[RPBE] α-NbO2 (I41/a): elastic constant C33 = 316 GPa, elastic constant C44 = 82.0 GPa, elastic constant C66 = 56.9 GPa [experiment: C33 = 388 GPa (low-temperature phase (distorted rutile), single crystal, low temperature), C44 = 94 GPa (single crystal, 293 K), C66 = 57 GPa (low-temperature phase (distorted rutile), at low temperature)]
[HSE06+D3] A-type Ce2O3: calculated least direct gap = 2.79 eV [experiment: band gap = 2.4 eV]
[rVV10] kamiokite (Fe2Mo3O8): lattice constant a = 5.861 Å, lattice constant c = 9.911 Å [experiment: a = 5.782, c = 10.053 Å (kamiokite)]
[GGA-PBEsol] Pt2Si (I4/mmm): volume = 15.3 Å³ per atom [experiment: volume = 15.49 Å³/atom (diffraction)]
[LAK] BaCrO4 (Pnma): elastic constant C33 = 117 GPa, elastic constant C44 = 6.6 GPa, elastic constant C66 = 18.6 GPa
[PBE+D3] polydymite (Ni3S4) (remark: D3 may have made this false): volume = 14.7 Å³ per atom [experiment: volume = 15.10 Å³/atom (diffraction)]
[PET-MAD, harmonic, on a structure that the potential relaxed and DFT didn't] Be (P63/mmc, #194) (remark: the same as without the splitting, since it has no polar mode): highest phonon at Γ with LO-TO splitting = 658 cm⁻¹
[LAK] pyrochlore Y2Ti2O7 (Fd-3m, #227) (remark: without LO-TO splitting): top optical phonon = 776 cm⁻¹
[RPBE] rock-salt TiC (Fm-3m, #225): isotropic shear modulus = 172 GPa, isotropic Young's modulus = 417 GPa, isotropic Poisson's ratio = 0.210, elastic constant C11 = 482 GPa, elastic constant C12 = 118 GPa, elastic constant C13 = 118 GPa [experiment: shear modulus = 182 GPa (isotropic average of measured elastic constants), Young's modulus = 451 GPa (NaCl type, 298 K), Poisson's ratio = 0.182 (rock salt), C11 = 500 GPa (cubic, single crystal, 298 K), C12 = 110 GPa (single crystal)]
[r²SCAN+D3] pyrite-type MnSe2 (remark: D3 may have made this false): volume = 21.4 Å³ per atom [experiment: volume = 22.02 Å³/atom (diffraction)]
[HSE] LiZnN (F-43m, #216): calculated band gap = 1.89 eV [experiment: band gap = 1.98 eV (photoacoustic spectroscopy)]
[rVV10] Rb4Ge(P2S6)2 (C2/c, #15): calculated least direct gap = 1.75 eV
[LDA, Reuss's bound, as under hydrostatic pressure] alpha-Bi2Se3: bulk modulus = 43 GPa [experiment: bulk modulus = 32.9 GPa (powder, equation-of-state fit)]
[PBE0] AlB2-type MgB2 (P6/mmm, #191) (remark: without LO-TO splitting): top optical phonon = 744 cm⁻¹
[PBE0] calcite-type FeBO3 (R-3c, #167), using the r2SCAN+U-optimized structure: calculated band gap = 4.44 eV
[SCAN] CaC2-type KO2: volume = 16.2 Å³ per atom [experiment: volume = 18.16 Å³/atom (diffraction)]
[revPBE] 1T-PtS2 (remark: it relaxed far from the starting structure): volume = 30.5 Å³ per atom [experiment: volume = 18.26 Å³/atom (diffraction)]
[MS2] half-Heusler MnPtSn: spin moment of Mn = 3.98 μB [experiment: ordered moment = 3.52 μB (cubic half-Heusler, for Mn, 2 K, powder neutron diffraction)]
[r²SCAN0] Tl2O (R-3m, #166): lattice constant a = 3.513 Å, lattice constant c = 39.637 Å [experiment: a = 3.516, c = 37.84 Å (diffraction)]
[r²SCAN] CrCl2 (Pnnm, #58): calculated least direct gap = 1.57 eV
[HSE] perite (PbBiO2Cl): lattice constant a = 5.649 Å, lattice constant b = 12.601 Å, lattice constant c = 5.582 Å [experiment: a = 5.627, b = 12.425, c = 5.575 Å (diffraction, on the paper's own axes)]
[GGA-PBEsol] NaMnF3 (Pnma, #62): isotropic shear modulus = 26.1 GPa, isotropic Young's modulus = 69.1 GPa, isotropic Poisson's ratio = 0.321, elastic constant C11 = 115 GPa, elastic constant C12 = 44.4 GPa, elastic constant C13 = 53.3 GPa
[vdW-DF3-opt2] GaP: calculated band gap = 1.54 eV [experiment: band gap = 2.24 eV (300 K)]
[GGA-PBEsol] KLuW2O8 (C2/c, #15): highest phonon at Γ with LO-TO splitting = 924 cm⁻¹
[MS2] tetragonal CsO2: calculated least direct gap = 1.11 eV
[optB88-vdW] W5B21 (P63/m): bulk modulus = 278 GPa
[MS2] AlB2-type CrB2: elastic constant C33 = 437 GPa, elastic constant C44 = 171 GPa, elastic constant C66 = 281 GPa [experiment: C33 = 343.3 GPa (single crystal, 300 K, rectangular parallelepiped resonance), C44 = 143.1 GPa (single crystal, 300 K, rectangular parallelepiped resonance), C66 = 233.2 GPa (single crystal, 300 K, rectangular parallelepiped resonance)]
[optB88-vdW] L12 UAl3: volume = 19.7 Å³ per atom [experiment: volume = 19.23 Å³/atom (diffraction)]
[BLYP] alpha-Zr (P63/mmc): volume = 24.2 Å³ per atom [experiment: volume = 23.28 Å³/atom (diffraction)]
[r²SCAN] GdPt (Pnma): net moment = 3.63 μB per atom [experiment: net moment = 3.35 μB/atom (at 4.2 K, from the spontaneous magnetisation)]
[r²SCAN+D3] Pb2O3 (P21/c, #14): volume = 15.4 Å³ per atom [experiment: volume = 15.28 Å³/atom (diffraction)]
[BLYP] braunite Mn7SiO12: elastic constant C33 = 268 GPa, elastic constant C44 = 70.4 GPa, elastic constant C66 = 55.1 GPa